{"compound": "Pb2ZrGeO6", "space_group": "Amm2", "method": "PBE0@PBE", "calculated bandgap energy [eV]": 4.39}
{"compound": "LaBiAl2O6", "space_group": "R3", "method": "r2SCAN meta-GGA", "remark": "doubtful: it includes the strain energy of another functional's geometry", "enthalpy of formation [eV per atom]": -3.00}
{"compound": "γ-Ge3N4", "method": "PBE0@PBE", "calculated bandgap energy [eV]": 4.07}
{"compound": "marcasite FeS2", "space_group": "Pnnm", "system": "-1.5% biaxial strain in the (001) plane", "method": "GW (G₀W₀@PBEsol)", "remark": "doubtful: the step to a band edge, which was taken from another method's bands, may not hold here", "calculated smallest valence-to-conduction band gap at the same k-point [eV]": 1.111}
{"compound": "AlBNSb", "space_group": "Pmm2", "method": "DFT (PBE)", "enthalpy of formation [eV per atom]": 0.03}
{"compound": "GeTiN2", "space_group": "R-3m", "method": "r2SCAN meta-GGA", "remark": "doubtful", "electronic DOS in a window of about ±0.2 eV centered on the Fermi energy [states/eV per atom]": 0.129}
{"compound": "GaInO3", "space_group": "C2/m", "method": "HSE06@PBE", "calculated smallest valence-to-conduction band gap at the same k-point [eV]": 3.074, "measured": "band gap 3.3 eV (β-Ga2O3 type, approximate)"}
{"compound": "PbMg2SeTe2", "space_group": "Imm2", "system": "+1% uniaxial strain parallel to [010]", "method": "SevenNet-l3i5 (machine-learned potential)", "strain energy per atom [meV atom⁻¹]": 0.260, "stress along the uniaxial loading direction (positive for tension) [GPa]": 0.226}
{"compound": "Cu2O", "space_group": "Pn-3m", "method": "DFT (PBE)", "calculated smallest valence-to-conduction band gap at the same k-point [eV]": 0.475, "measured": "band gap 2.1 eV (cuprite)"}
{"compound": "PtNi3GeSi3", "space_group": "Pm", "system": "+1.6% biaxial strain in (001), no Poisson relaxation", "method": "SevenNet-0 (machine-learned potential)", "strain energy per atom [meV atom⁻¹]": 6.970, "average in-plane stress (tensile positive) [GPa]": 4.983}
{"compound": "WCoPtNi", "space_group": "Pmmm", "system": "+0.8% biaxial strain parallel to (001)", "method": "DFT (PBEsol)", "length of lattice vector a [Å]": 3.553, "unit-cell parameter b [Å]": 3.748, "lattice constant c [Å]": 3.830, "mass density [g/cm³]": 16.17, "average nearest-neighbor distance [Å]": 2.582, "distance from tungsten to the closest atom in its first coordination shell [Å]": 2.582}
{"compound": "ZnSnO3", "space_group": "R32", "method": "DFT (PBEsol)", "electron effective mass [m_0]": 0.18}
{"compound": "h-ScN", "space_group": "P63/mmc", "system": "hexagonal wurtzite as starting point", "method": "LAK", "atomic volume [Å3/atom]": 13.8, "measured": "ScN (Fm-3m): volume 11.46 Å³/atom (diffraction)"}
{"compound": "CdFeC2O6", "space_group": "R-3", "method": "PET-OMat-S (machine-learned potential)", "B_0 [GPa]": 95}
{"compound": "Cu2NiIn", "space_group": "F-43m", "system": "P = 10 GPa", "method": "r2SCAN meta-GGA", "calculated bandgap energy [eV]": 0.00}
{"compound": "cubic BaSnO3", "space_group": "Pm-3m", "method": "WC", "calculated smallest valence-to-conduction band gap at the same k-point [eV]": 1.288, "measured": "smallest direct gap 3.57 eV (cubic perovskite, single crystal, 300 K, STEM-EELS)"}